Calculated properties

Task: estimate the DFT-r2SCAN result for Cs3KCo2W2N7 (Cmcm).
Answer: cell volume per atom 20.5 Å^3/atom

Q: What does DFT-r2SCAN give for cubic caesium cadmium bromide (CsCdBr$_3$) (Pm$\bar{3}$m, No. 221)?
A: The cell volume per atom is 34.0 Å^3/atom.
In experiments on CsCdBr3 (P63mc), the volume is 34.87 Å³/atom (293 K, diffraction).

Q: What does DFT-r2SCAN give for orthorhombic Ti$_2$BO (Pmmm, No. 47)?
A: The cell volume per atom is 10.0 Å^3/atom.

Task: estimate the DFT-r2SCAN result for trigonal Sc$_2$Zr$_2$Tl$_4$C$_3$ (P$\bar{3}$m1, No. 164).
Answer: cell volume per atom 19.2 Å^3/atom

Q: What does DFT-r2SCAN give for orthorhombic Sr$_3$NiAs$_2$S$_2$ (Cmcm, No. 63)?
A: The cell volume per atom is 29.6 Å^3/atom.

Q: What does r²SCAN+U give for hexagonal Ba$_2$Sr$_3$V$_3$O$_{13}$ (P6$_3$/m, No. 176)?
A: The cell volume per atom is 16.4 Å^3/atom.

Q: What does DFT-r2SCAN give for EuHf6WO16 (P1)?
A: The cell volume per atom is 12.1 Å^3/atom.

Q: What does r²SCAN+U+rVV10 give for Fe15O16 (P-1)?
A: The cell volume per atom is 10.5 Å^3/atom.

Q: What does r²SCAN+rVV10 give for hexagonal Lu$_2$ZnSe$_4$ (P6$_3$mc, No. 186)?
A: The cell volume per atom is 25.4 Å^3/atom.

Task: estimate the DFT-HSE06 result for orthorhombic ZnGa$_2$TiN$_4$ (Pmn2$_1$, No. 31).
Answer: cell volume per atom 11.7 Å^3/atom

Task: estimate the DFT-r2SCAN result for tetragonal Cs$_2$NaYBr$_6$ (I4/m, No. 87).
Answer: cell volume per atom 36.4 Å^3/atom
As measured, Cs2NaYBr6 (Fm-3m) has a volume of 36.12 Å³/atom (diffraction).

Q: What does DFT-r2SCAN give for monoclinic K$_4$Sc$_{14}$S$_{21}$ (C2/m, No. 12)?
A: The cell volume per atom is 22.1 Å^3/atom.

Task: estimate the DFT-r2SCAN result for InAs (Pbam).
Answer: cell volume per atom 29.2 Å^3/atom
When InAs (F-43m) is measured, the volume is 27.79 Å³/atom (diffraction).

Q: What does DFT-r2SCAN give for GaB26As27 (C2)?
A: The cell volume per atom is 14.0 Å^3/atom.

Q: What does DFT-r2SCAN give for tetragonal SrAcAlTiO$_6$ (P4/nmm, No. 129)?
A: The cell volume per atom is 11.7 Å^3/atom.

Q: What does DFT-r2SCAN give for trigonal CsTi$_{12}$Mo$_6$N$_{21}$ (P$\bar{3}$1m, No. 162)?
A: The cell volume per atom is 11.3 Å^3/atom.